DFT results

| formula | symmetry | case | theory | result | measured |
|---|---|---|---|---|---|
| Ta3VP4 | P63/mmc | - | DFT (r2SCAN) | B_0 182 GPa | - |
| orthorhombic AlO2H | Cmc21, orthorhombic | - | DFT (r2SCAN) | B_0 111 GPa | AlO2H (Pmn21): bulk modulus = 152 GPa (powder, static compression) |
| Na2Mg2NiGa4Al18Ti2O41 | Cm | - | DFT (r2SCAN) | density 3.94 g/cm3; formation energy ΔE_cp relative to the most competing phases 55 meV atom⁻¹; cohesive energy 6.00 eV per atom | - |
| trigonal Au21Ag12Pt2Pd | P-3m1, trigonal | - | DFT (r2SCAN) | shear modulus of elasticity 30 GPa; elastic modulus (E) 84 GPa | - |
| orthorhombic In5Pt3MgTe | Fmm2, orthorhombic | (001) face | DFT (PBEsol) | E_surf 0.85 J m-2 | - |
| tetragonal Ni2MgNd2 | P4/mbm, tetragonal | - | DFT (r2SCAN) | density 6.59 g/cm3; formation energy ΔE_cp relative to the most competing phases 13 meV atom⁻¹; density of states at the Fermi energy 0.69 per eV per atom | - |
| monoclinic Mg3YCaLiN4 | Pc, monoclinic | - | DFT (r2SCAN) | mean atomic volume 12.6 Å³/atom | - |
| wurtzite SiC | - | - | r2SCAN+rVV10 | density 3.23 g/cm3; cohesive energy 6.58 eV per atom | density = 3.2 g/cm³ (2H wurtzite, single crystal, X-ray density, X-ray diffraction); SiC (phase not stated): cohesive energy = 1190 kJ/mol |
| trigonal Tl2Zr3C2 | P-3m1, trigonal | - | DFT (r2SCAN) | density 9.10 g/cm3; formation energy ΔE_cp relative to the most competing phases 50 meV atom⁻¹; cohesive energy 5.90 eV per atom; density of states at the Fermi energy 0.36 per eV per atom | - |
| trigonal WRh2O6 | P-31m, trigonal | - | DFT (PBEsol) | B_0 270 GPa | - |
| orthorhombic Pt2RuSb2As2Te2 | Pbca, orthorhombic | - | r2SCAN+rVV10 | formation energy -0.46 eV per atom | - |
| Cs11O3Te2 | R-3c | - | r2SCAN+rVV10 | formation energy -1.09 eV per atom | - |